compound	space group	case	functional	remark	result	experiment
chalcopyrite silver gallium diselenide	-	(110)-oriented surface, 6.4 Å thick	GGA-PBEsol	-	E_vac − E_VBM 5.68 eV	-
Al7GaP4As4	Pmm2	neutral phosphorus vacancy (V_P) (next to 3 Al and 1 Ga), 32-atom supercell, referenced to the pure elements	DFT-LDA	doubtful: it includes the strain energy of another functional's geometry	defect formation enthalpy ΔHf 4.27 eV	-
wurtzite boron monophosphide	P63mc	-	HSEsol	-	calculated VBM–CBM gap 1.71 eV	BP (F-43m): band gap = 2.0 eV (298 K)
wurtzite ZnSe	P63mc	-	r2SCAN meta-GGA	-	mean atomic volume 22.7 Å³/atom	volume = 22.39 Å³/atom (diffraction)
InGaSSe	R3m	ultrathin sheet, 2-layer-thick film	PBE0@PBE	-	calculated lowest direct band-gap energy E_dir 2.614 eV	-
anatase hafnium dioxide	I41/amd	(100)-oriented surface, 8.0 Å thick	PW91	doubtful: it includes the strain energy of another functional's geometry	surface energy σ 1.01 J m⁻²	-
Cd3Hg2Te5	Cm	antimony dopant on a tellurium site (Sb_Te) (site 4 of 5), sublattice concentration 1/15	GGA-PBE	-	cell length a 8.137 Å; unit cell dimension b 4.701 Å; c 19.27 Å; mean distance between the dopant and its 4 nearest neighbours 2.787 Å; per-atom volume change ΔV/V0 -0.316 %	-
TiMoCN	P3m1	vanadium dopant on a molybdenum site, sublattice concentration 1/9	GGA-PBEsol	-	ΔE_sub -0.74 eV	-
Nb2WTaMo	Amm2	-	revPBE	-	calculated VBM–CBM gap 0.00 eV	-
ScInN2	P3m1	C substituting for N (site 4 of 6), 1 in 18	GGA-PBEsol	-	calculated energy of the lowest unoccupied state relative to the highest occupied state 0.000 eV	-
In2PSb	R-3m	(11-20)-oriented surface, 4.0 Å thick	GGA-PBE	doubtful	average DOS within approximately ±0.2 eV of the Fermi level 0.288 states/eV per atom	-
YSc2InAlN5	Imm2	-	GGA-PBEsol	-	enthalpy of formation -1.33 eV/atom	-
RuIrGaAl	P4mm	-	MS2	-	average DOS within approximately ±0.2 eV of the Fermi level 0.351 states/eV per atom; avg. Fermi velocity vF 6.191 10⁵ m/s	-
Co	-	(111) film, about 10 Å thick, with Cu for the outermost Co	GGA-PBEsol	-	magnetic moment 0.96 μB per atom	-
Co3PdSi4	R3	neutral palladium on the silicon site (Pd_Si) (next to 6 Co, 1 Pd and 6 Si), 32-atom simulation cell	DFT-LDA	doubtful: the average over energy may be far from the value at the Fermi level itself, and can even change the other way	average DOS within approximately ±0.4 eV of the Fermi level 0.368 states/eV per atom	-
TaW3	Cmmm	(010)-oriented surface, 9.0 Å thick	rev-vdW-DF2	-	average DOS within approximately ±0.2 eV of the Fermi level 0.688 states/eV per atom	-
Cu4BN2Cl	P4/mmm	neutral chlorine on the nitrogen site (Cl_N), 32-atom simulation cell	GGA-PBEsol	-	calculated energy of the lowest unoccupied state relative to the highest occupied state 0.000 eV	-
zinc-blende cadmium(II) selenide	F-43m	(110)-oriented surface, 10.8 Å thick	GGA-PBE	-	surface energy σ 0.28 J m⁻²	-
HfTiCSi	Pmc21	(010)-oriented surface, 4.8 Å thick	GGA-PBE	-	average DOS within approximately ±0.2 eV of the Fermi level 0.857 states/eV per atom	-
SrMgSeTe	R3m	(11-20)-oriented surface, 6.5 Å thick	GGA-PBE	-	calculated VBM–CBM gap 1.79 eV	-
RuCuAl4	I422	-	DFT-LDA	-	enthalpy of formation -0.30 eV/atom	-
CsK3Cl4	R-3m	(11-20)-oriented surface, 4.6 Å thick	WC	-	E_vac − E_VBM 5.72 eV	-
FeCoB	Ima2	(010)-oriented surface, 10.0 Å thick	GGA-PBE	-	average DOS within approximately ±0.2 eV of the Fermi level 0.804 states/eV per atom; spin polarisation near the Fermi level -40.30 %; largest atomic spin magnetic moment 2.785 μ_B	-
Heusler LiNi2Sn	-	(110)-oriented surface, 6.4 Å thick	r2SCAN meta-GGA	-	average DOS within approximately ±0.2 eV of the Fermi level 0.540 states/eV per atom	-